First-principles data

AuAg₉In₂ intermetallic in Cmmm, orthorhombic by GGA-PBE → lattice constant a 5.941 Å, lattice constant b 17.84 Å, lattice constant c 4.211 Å, density 10.40 g/cm³, mean distance to the nearest neighbour 2.940 Å, shortest distance from Au to its first shell of neighbours 2.942 Å
sphalerite (ZnS) by r²SCAN → lattice constant a 5.390 Å, density 4.133 g/cm³, mean distance to the nearest neighbour 2.334 Å; vs observed: a = 5.41 Å (cubic, 300 K), density 4.1 g/cm³ (sphalerite)
MgSiO₃ in C2/m, monoclinic, -1% (001) biaxial strain by rigid-ion Morse (force field) → volume 9.4 Å³/atom; vs observed: unstrained MgSiO3 (Pbca): volume 10.42 Å³/atom (diffraction)
Sn₂SSe in Pmm2, orthorhombic, +1% (001) biaxial strain by r2SCAN+SOC → energy relative to the unstrained cell 1.530 meV/atom, mean in-plane stress, positive in tension 0.947 GPa
SnGe3Br8 in P-6m2, -3% biaxial strain in the (0001) plane by rev-vdW-DF2 → energy relative to the unstrained cell 9.759 meV/atom, mean in-plane stress, positive in tension -1.612 GPa
PbSiCSn in P3m1, trigonal by PET-OMat-S (machine-learned potential) → energy of formation 0.48 eV/atom
Fe5Ni in Cmmm, +0.5% uniaxial strain along [100] by GGA-PBEsol → density of states within about 0.2 eV of the Fermi level 1.045 states/eV per atom, spin polarisation near the Fermi level 14.02 %, largest spin moment on one atom 2.341 μB, energy relative to the unstrained cell 0.130 meV/atom, uniaxial stress, positive in tension 0.570 GPa
Ni₃GeSi in Cmcm, orthorhombic, shear strain of +3% between the [001] and [100] directions by PET-OMat-S (machine-learned potential) → energy relative to the unstrained cell 3.556 meV/atom, shear stress 2.976 GPa
VMnFe4 in P-6m2 by MACE-MPA-0 (machine-learned potential) → shear modulus (Hill average) 74.64 GPa, Young's modulus (Hill average) 186.0 GPa, elastic constant C11 241.9 GPa, elastic constant C12 74.60 GPa, elastic constant C13 60.49 GPa, elastic constant C33 226.8 GPa
manganese selenide (MnSe) in Pmc2₁, orthorhombic, [100] axis strained uniaxially by -2% by DFT-LDA → net moment 0.00 μB/atom
MoWP₂Br₂ in P6̄m2, hexagonal by PET-OMat-S (machine-learned potential) (remark: doubtful: it includes the strain energy of another functional's geometry) → energy of formation 0.10 eV/atom
barium lead hafnium oxide (BaPbHf₂O₆) in P4/mmm, tetragonal, -4.5% (001) biaxial strain by GGA-PBEsol → lattice constant a 3.946 Å, lattice constant c 8.477 Å, density 10.03 g/cm³, mean distance to the nearest neighbour 2.166 Å, shortest distance from Hf to its first shell of neighbours 1.973 Å, longest distance from Hf to its first shell of neighbours 2.143 Å